Computed values

When Be₃ZnPo₂Te₂ in C2 is calculated with r2SCAN+rVV10, the mean atomic volume is 25.0 Å³/atom. We ran r2SCAN+rVV10 on LaWN3 in Pna21 and found that its mean atomic volume is 12.8 Å³/atom. We ran r2SCAN+rVV10 on KH₄F₅ in I4₁/a and found that its mean atomic volume is 11.9 Å³/atom. We ran DFT (r2SCAN) on BaTiSi3O9 in P-6c2 and found that its mean atomic volume is 13.4 Å³/atom. Experimentally, BaTiSi3O9 (P-6c2) has a volume of 13.31 Å³/atom (diffraction). When ThRhSb in Pnma is calculated with DFT (r2SCAN), the mean atomic volume is 24.1 Å³/atom. We ran r2SCAN+rVV10 on ScAu₂In in Fm-3m and found that its mean atomic volume is 18.8 Å³/atom. In experiments on ScAu2In (Fm-3m), the volume is 18.73 Å³/atom (diffraction). When Sc2MgZrAs4 in I4/mmm is calculated with DFT (r2SCAN), the mean atomic volume is 20.7 Å³/atom. When UCoSb₂ in P4/nmm is calculated with DFT (r2SCAN), the mean atomic volume is 22.2 Å³/atom. When rock-salt LaS in Fm-3m is calculated with DFT (r2SCAN), the mean atomic volume is 25.5 Å³/atom. When LaS (Fm-3m) is measured, the volume is 24.24 Å³/atom (diffraction). We ran r2SCAN+rVV10 on PtIrCl7F in C2 (no spin) and found that its mean atomic volume is 23.2 Å³/atom. We ran r2SCAN+rVV10 on AgTe₂I in P2₁/c and found that its mean atomic volume is 33.5 Å³/atom. When Zn₄P₆ON₁₂ in I-43m is calculated with DFT (r2SCAN), the mean atomic volume is 11.2 Å³/atom.